First-principles data

GFN1-xTB (tight binding) gives monoclinic ordered Ge0.75Si0.25 [Cm] (+2.25% shear deformation between [001] and [010]) an elastic strain energy of 1.664 meV atom⁻¹ and a tangential stress of 0.996 GPa.
PBE gives CuSn4 [Ccce] an E_form of 0.03 eV atom⁻¹.
PBEsol gives a freestanding sheet of ordered W0.5Mo0.5O3 (ε_biax = +1.6% in plane) (remark: doubtful) a CBM depth below vacuum of 6.76 eV.
Experiment gives Au (Fm-3m) a volume of 16.88 Å³/atom (293 K, diffraction). RPBE predicts that 4H-Au [P63/mmc] (initial space group P63/mmc) has a cell volume per atom of 18.8 Å^3/atom.
Experimentally, unstrained MnNi3 (Pm-3m) has a volume of 11.60 Å³/atom (diffraction). MEAM (force field) predicts that L12 MnNi3 [Pm-3m] ((111)-plane biaxial strain: +0.5%) has a cell volume per atom of 11.4 Å^3/atom.
PBEsol+D3(BJ) predicts that monoclinic As3Sb [Pm] (+0.8% [001] uniaxial strain) has a cell volume per atom of 22.7 Å^3/atom.
vdW-DF-cx predicts that trigonal ordered MoS1.5Se0.5 [P3m1] has a cell volume per atom of 18.2 Å^3/atom.
LDA predicts that trigonal ordered Al0.5Ga0.5As [P-3m1] has a cell volume per atom of 22.1 Å^3/atom.
PBE predicts that tetragonal In3AsSb2 [I4/mmm] ((001)-plane biaxial strain: -4.5%) has a lattice parameter along the a axis of 4.066 Å, a unit cell dimension c of 19.14 Å, a calculated density of 6.956 g/cm^3, an average nearest-neighbor distance ⟨d_NN⟩ of 2.858 Å, a shortest In–neighbor distance in the first coordination shell of 2.796 Å and a longest In bond length in the first coordination shell of 3.421 Å.
PBEsol predicts that tetragonal Au4VO4 [I-42m] (+3% [001] uniaxial strain) has a lattice parameter along the a axis of 8.060 Å, a unit cell dimension c of 4.148 Å, a calculated density of 11.13 g/cm^3, an average nearest-neighbor distance ⟨d_NN⟩ of 1.958 Å, a shortest O–neighbor distance in the first coordination shell of 1.733 Å and a longest O bond length in the first coordination shell of 1.733 Å.
MACE-MPA-0 (machine-learned potential) predicts that tetragonal Cs2InGaSe4 [I-42m] (remark: without LO-TO splitting) has a top zone-centre optical mode of 224 1/cm.
HSE06@PBE gives monoclinic MgHg2ZnTe4 [Pm] (at a pressure of 3 GPa) a theoretical electronic band gap of 1.16 eV.
MACE-MPA-0 (machine-learned potential) gives rhombohedral Cr3FeO6 [R3] a second-order elastic constant C44 of 86.68 GPa, a VRH Poisson's ratio of 0.256, an aggregate compressional wave velocity V_P of 6.965 km/s, a shear sound speed (polycrystalline) of 3.989 km/s and a Debye temperature Θ_D from the average sound velocity of 606.1 K.
When Co0.75Mn0.25 (alloy, Fm-3m) is measured, the saturation moment per atom is 0.5 μB (magnetisation). LDA predicts that MnCo3 [Pm-3m] (remark: doubtful) has a net spin moment of 0.35 μB/atom.
PBE gives rhombohedral Li2VNbO6 [R-3] (keeping the Li2TaNbO6 lattice) (remark: doubtful) an orientationally averaged effective hole mass (harmonic average) of 2.576 m_0.
As measured, Te (P3221) has a highest zone-centre phonon of 141 cm⁻¹ (Raman at room temperature). PBE predicts that trigonal Te (remark: without LO-TO splitting) has a top zone-centre optical mode of 128 1/cm.
MS2 gives orthorhombic Hf2ZrTiO8 [Pmm2] a theoretical smallest direct gap of 2.658 eV.
Measurements on InGaP2 (phase not stated) find a band gap of 1.86 eV (lattice-matched to GaAs; varies with ordering). HSE06@PBE predicts that InGaP2 [Cm] has a theoretical electronic band gap of 1.88 eV.
optB86b-vdW gives Pb2ZrSnO6 [P4/mmm] (remark: doubtful: it includes the strain energy of another functional's geometry) an E_form of -2.17 eV atom⁻¹.
In the lab, CuInO2 (R-3m) shows a volume of 13.60 Å³/atom (diffraction). WC predicts that 2H-CuInO2 [P63/mmc] has a cell volume per atom of 13.6 Å^3/atom.
PBE+U predicts that hexagonal K3VGe2O7 [P63/mmc] has a maximum local spin moment of 1.880 μB.
HSE06@PBE gives K2PtC2 [P-3m1] (+1% uniaxial strain along [11-20]) a theoretical electronic band gap of 1.70 eV.
PBE predicts that orthorhombic KSrVO4 [Pnma] ((100)-plane biaxial strain: -3%) has an orientationally averaged effective hole mass (harmonic average) of 2.060 m_0, an elastic strain energy of 11.25 meV atom⁻¹ and a mean in-plane stress (negative in compression) of -3.605 GPa.
PBE+D3(BJ) predicts that HfTiBr5Cl3 [P1] (+3% biaxial strain in the (001) plane) has a longest Cl bond length in the first coordination shell of 2.589 Å and a strain along the (001) plane normal of -2.008 %.